DFT results

rev-vdW-DF2 predicts that CuFeI4 [No. 10] has a total magnetic moment per atom of 0.8 μ_B/atom.
MACE-MPA-0 (machine-learned potential) predicts that C3HfTa2 [No. 164] has a bulk modulus B_0 of 353 GPa.
PBEsol predicts that a GeNiPdSi(110) slab [No. 25] (4.6 Å film) has a work function Φ of 4.8 eV.
PBE+D3(BJ) predicts that Al incorporated on the Cu sublattice (AlCu) in copper(II) bromide [No. 12] (under -0.8% of biaxial strain in the (001) plane, 25% Al) has a unit-cell parameter a of 7.109 Å, a cell parameter along the b axis of 3.452 Å, a lattice parameter c of 7.159 Å, a mean distance between the dopant and its 4 nearest neighbours of 2.437 Å and a ΔV/V (per-atom volumes) of 2.460 %.
PBEsol gives Pt incorporated on the Cu sublattice (PtCu) in L21 Cu2InLa (1 in 16) a density of electronic states g(E) within roughly 0.4 eV on either side of the Fermi level of 0.463 states/eV per atom.
PBE predicts that a CoGeNiSi(110) slab [No. 99] (4.4 Å film) has a work function Φ of 4.8 eV.
LDA predicts that a sheet of HfNbSe4 [P2/m] (2 layers) has a work function Φ of 5.2 eV.
BLYP predicts that NiZnAl2 [P21/m] has a density of electronic states g(E) within roughly 0.2 eV on either side of the Fermi level of 0.315 states/eV per atom.
When bulk SiC (3C, F-43m) is measured, the band gap is 2.2 eV (bulk). HSE06@PBE predicts that a zinc-blende silicon carbide(110) slab (15.4 Å film, hydrogen-capped) has a calculated band gap of 2.6 eV.
rev-vdW-DF2 predicts that AlIn3NSb3 [No. 160] has a volume of 29 Å³ per atom.
HSEsol predicts that Co incorporated on the Al sublattice (CoAl) (6-fold site) in Al4GeO8 [No. 12] (1 in 8) has a calculated largest gap near E_F of 4.378 eV and a calculated highest occupied to lowest unoccupied eigenvalue gap of 4.378 eV.
rev-vdW-DF2 predicts that a neutral Cu interstitial in SnPbSeTe [P4/nmm] (32-atom cell) has a maximum change in position of a host atom of 0.150 Å.
PBEsol gives a neutral Ge vacancy (VGe) (site 1 of 4) in GeSi [No. 1] (32-atom cell) a calculated highest occupied to lowest unoccupied eigenvalue gap of 0.000 eV.
PBE gives a (110)-oriented film of tantalum carbide (about 9 Å thick) a density of electronic states g(E) within roughly 0.2 eV on either side of the Fermi level of 0.365 states/eV per atom.
PBEsol gives BaMg2Tl [No. 225] a calculated band gap of 0.0 eV.
PBEsol gives a B33 NiZr(110) slab [No. 63] (9.3 Å film) a density of electronic states g(E) within roughly 0.2 eV on either side of the Fermi level of 0.814 states/eV per atom.
SevenNet-0 (machine-learned potential) predicts that a neutral Ba vacancy (VBa) in Ba2BiO6Ta [No. 87] (30-atom cell, from the pure elements) has a formation energy of 6.2 eV.
PBEsol gives a B4OsRu(110) slab [No. 25] (9.7 Å film) a work function Φ of 5.5 eV.
PBE gives N incorporated on the O sublattice (NO) (site 1 of 2) in gadolinium niobate [No. 15] (12.5% N) a largest single-site spin moment (m_max) of 6.790 μ_B.
EAM (force field) predicts that a Fe3Ni2(100) slab [No. 12] (5.8 Å film) has a surface formation energy of 1.9 J/m^2.
PBE gives a GeO4Si(110) slab [No. 20] (10.1 Å film) an ionization potential (IP) of 8.4 eV.
r²SCAN+rVV10 gives In3AlGaP5 [Cm] a volume of 23 Å³ per atom.
LDA gives Co2Ru [No. 164] (remark: not the ground state) a total magnetic moment per atom of 0.8 μ_B/atom.
vdW-DF-cx gives an isolated sheet of Hf2S6Zr [No. 12] (1 layer) an electron affinity (EA) of 5.3 eV.
In the lab, undoped WS2 (P63/mmc) shows a band gap of 1.35 eV (indirect, bulk). PBE+D3(BJ) gives F substituting for S in 2H-WS2 [P63/mmc] (under +2.4% of biaxial strain in the (0001) plane, 1 in 16) (remark: doubtful) a calculated largest gap near E_F of 0.445 eV.
r2SCAN gives N incorporated on the O sublattice (NO) (site 4 of 4) in CuMgO2 [No. 11] (12.5% N) a unit-cell parameter a of 7.493 Å, a cell parameter along the b axis of 2.872 Å, a lattice parameter c of 7.485 Å, a mean distance between the dopant and its 6 nearest neighbours of 2.125 Å and a ΔV/V (per-atom volumes) of 1.021 %.
Experiment gives AgBiCr2O8 (I-4) a volume of 12.94 Å³/atom (diffraction). PBEsol+U gives AgBiCr2O8 [I-4] a volume of 12 Å³ per atom.
PBEsol gives manganese(II) metaphosphate [No. 162] a total magnetic moment per atom of 0.6 μ_B/atom.
HSE03 predicts that a neutral Se vacancy (VSe) in BeS3SeZn3 [No. 160] (32-atom cell) has a calculated largest gap near E_F of 2.208 eV and a calculated highest occupied to lowest unoccupied eigenvalue gap of 2.208 eV.
WC gives an epsilon-Ag3Sn(100) slab (4.8 Å film) (remark: doubtful: it includes the strain energy of another functional's geometry) a surface formation energy of 0.8 J/m^2.
PET-OMat-S (machine-learned potential) gives a NaSSbSe(11-20) slab [No. 160] (10.2 Å film) a surface formation energy of 0.3 J/m^2.
As measured, the (001) surface of Ta (Im-3m) has a work function of 4.15 eV (single crystal, (001) face). PBEsol predicts that the (001) surface of Ta [Im-3m] (21.3 Å film) has a work function Φ of 3.9 eV.